With DFT (r2SCAN), we obtain for a two-dimensional (2D) nanosheet of chromium molybdenum oxide CrMoO₆ (-0.5% biaxial strain in its plane) a mean nearest-neighbour distance of 1.701 Å, an out-of-plane distance between the outermost atoms of 6.097 Å, a shortest Cr–neighbor distance in the first coordination shell of 1.578 Å and a d_max from Cr to its first coordination shell of 1.601 Å. Calculations on AlInN2 (R-3m) (+0.75% uniaxial strain along [0001]) with DFT (PBE) yield an E_strain of 0.785 meV/atom and an axial stress under uniaxial loading (tensile positive) of 3.100 GPa. With PBE+D3(BJ), we obtain for Nb1 S3 Te1 W1 (P3m1) (+1.5% biaxial strain in the (0001) plane) an electronic DOS in a window of about ±0.2 eV centered on the Fermi energy of 0.872 states/eV per atom, an E_strain of 2.432 meV/atom and a ⟨σ_∥⟩ (tension positive) of 0.390 GPa. With DFT (PBE), we obtain for ordered Ta₀.₅Nb₀.₅Ni₃ (P4/mmm) a net magnetization of 0.16 Bohr magnetons per atom. Calculations on intermetallic AgAl₃ (Cmmm) with SevenNet-l3i5 (machine-learned potential) yield a volume of 16.8 Å3/atom. Calculations on Ta4CrC5 (R-3m) (-1.5% biaxial strain in the (10-10) plane, other dimensions held) with DFT (PBEsol) yield an electronic DOS in a window of about ±0.2 eV centered on the Fermi energy of 0.369 states/eV per atom, a spin polarization ratio near the Fermi energy of 16.90 %, a highest spin moment of any atom of 1.611 μB, an E_strain of 12.07 meV/atom and a ⟨σ_∥⟩ (tension positive) of -12.57 GPa. With DFT (PBE), we obtain for Pb3CdS4 (R-3m) (+1% biaxial strain in the (0001) plane) a lattice constant a of 4.200 Å, a lattice constant c of 40.30 Å, a density of 6.977 g/cm³, a mean nearest-neighbour distance of 2.927 Å, a shortest Pb–neighbor distance in the first coordination shell of 2.990 Å and a d_max from Pb to its first coordination shell of 3.004 Å. With DFT (PBEsol), we obtain for As1 B6 N3 P2 (Cm) (+3% biaxial strain in the (001) plane) a lattice constant a of 15.66 Å, a unit-cell parameter b of 2.981 Å, a lattice constant c of 4.796 Å, a density of 3.616 g/cm³, a mean nearest-neighbour distance of 1.702 Å and a shortest B–neighbor distance in the first coordination shell of 1.575 Å. Calculations on the magnesium copper fluoride MgCuF₄ (Cmmm) with DFT (PBE) (remark: doubtful: it includes the strain energy of another functional's geometry) yield an enthalpy of formation of -2.47 eV/atom. Calculations on intermetallic SmPd₂Ga₂ (I4/mmm) (-2.4% uniaxial strain along [100], other dimensions held) with DFT (PBE) yield an electronic DOS in a window of about ±0.2 eV centered on the Fermi energy of 1.950 states/eV per atom, a spin polarization ratio near the Fermi energy of 69.36 %, a highest spin moment of any atom of 5.443 μB, an E_strain of 3.167 meV/atom and an axial stress under uniaxial loading (tensile positive) of -2.110 GPa. With PBE+D3, we obtain for Bi2 Sb4 Te9 (P3̄m1) a calculated smallest valence-to-conduction band gap at the same k-point of 0.224 eV. Calculations on ZrSi2O6 (C222) (+3.6% biaxial strain in the (001) plane) with DFT (PBE) yield an E_strain of 13.39 meV/atom and a ⟨σ_∥⟩ (tension positive) of 3.549 GPa. With PBEsol+D3(BJ), we obtain for SnO (Pmn21) (-1% uniaxial strain along [001]) (remark: doubtful: it relaxed to a cell whose proportions differ from the given one's by over 8%; without LO-TO splitting) a maximum zone-center phonon frequency (no LO-TO splitting) of 459 1/cm. With PET-OMAD-S (machine-learned potential), we obtain for AgAlSeTe (Cc) (-3.6% biaxial strain in the (001) plane) a volume of 26.3 Å3/atom. Calculations on AuLi2AsSe4 (P-42m) (on the lattice of AuLi2AsS4) with DFT (PBEsol) (remark: without LO-TO splitting) yield a maximum zone-center phonon frequency (no LO-TO splitting) of 480 1/cm. With HSE06@PBE, we obtain for Ca2InTaO6 (I4/m) (on the lattice of Sr2InTaO6) a calculated smallest valence-to-conduction band gap at the same k-point of 5.540 eV. With DFT (r2SCAN), we obtain for C1 Ge1 Si2 (P3m1) (+1% biaxial strain in the (0001) plane) an electronic DOS in a window of about ±0.4 eV centered on the Fermi energy of 0.194 states/eV per atom. Calculations on trigonal selenium (+2% uniaxial strain along [0001]) with PBE+D3(BJ) yield a mean transverse strain ε_trans of -1.101 %. Calculations on B2 RhIn with DFT (PBE) yield a lattice constant a of 3.238 Å, a density of 10.65 g/cm³ and a mean nearest-neighbour distance of 2.804 Å. Experimentally, it has a = 3.2 Å (CsCl type (B2)). Calculations on ordered Ge₁.₅Si₁.₅N₄ (P6̄) with DFT (PBEsol) yield an electron effective mass m* of 0.37 m0. Calculations on the ruthenium palladium iridium silicide Ru₂PdIrSi₂ (P6̄m2) with DFT (PBE) yield a volume of 13.8 Å3/atom. With MACE-MPA-0 (machine-learned potential), we obtain for the magnesium titanium tantalum oxide MgTiTa₂O₈ (P2) an enthalpy of formation of -3.07 eV/atom. Calculations on calcite-type scandium borate (R3̄c) with PET-MAD-S 1.6 (machine-learned potential) yield a volume of 10.0 Å3/atom. Experimentally, ScBO3 (R-3c) has a volume of 9.93 Å³/atom (diffraction). With SevenNet-0 (machine-learned potential), we obtain for the tungsten chromium nitride WCr₃N₄ (P6̄m2) (-2.4% biaxial strain in the (11-20) plane, other dimensions held) an E_strain of 21.93 meV/atom and a ⟨σ_∥⟩ (tension positive) of -16.61 GPa. With PBE+D3(BJ), we obtain for ordered In₀.₅Al₀.₅P₀.₅Sb₀.₅ (P3m1) a volume of 27.1 Å3/atom. Calculations on ordered Zn₀.₅Cd₀.₅Se (R3m) with HSE06@PBE yield a calculated VBM–CBM gap of 1.58 eV. In experiments on Zn0.5Cd0.5Se (alloy, F-43m), the band gap is 2.1 eV (experimental value quoted from Adachi's 2009 compilation). With DFT (PBEsol), we obtain for ordered Si₀.₅Ge₂.₅N₄ (Pm) (-1% biaxial strain in the (010) plane) a ⟨σ_∥⟩ (tension positive) of -4.371 GPa. Calculations on the cobalt germanide CoGe₃ (P4₂/mnm) with DFT (PBE) yield an electronic DOS in a window of about ±0.4 eV centered on the Fermi energy of 0.527 states/eV per atom. Calculations on CuSnO2 (P4/nmm) with PBE+D3(BJ) yield a lowest optical-branch frequency at the BZ center (negative for an imaginary mode) of 26.99 1/cm. With DFT (PBE), we obtain for ordered Ba₀.₅Ca₀.₅ZrO₃ (P4/mmm) (started as P4/mmm (form 2)) (remark: doubtful: it includes the strain energy of another functional's geometry) a ΔE relative to P4/mmm (form 1) of -5.00 meV/atom. Calculations on intermetallic Mo₂Ag₂Cu (I4mm) with SevenNet-l3i5 (machine-learned potential) yield a lowest optical-branch frequency at the BZ center (negative for an imaginary mode) of 78.24 1/cm. Calculations on hafnium oxysulfide (P2₁3) with DFT (PBEsol) yield a density of 8.435 g/cm³, a mean nearest-neighbour distance of 2.224 Å, a lattice constant a of 5.629 Å and a mean bond length between the Hf site and its 3 nearest neighbours of 2.056 Å. Experiment gives it a = 5.682 Å (single crystal, X-ray diffraction).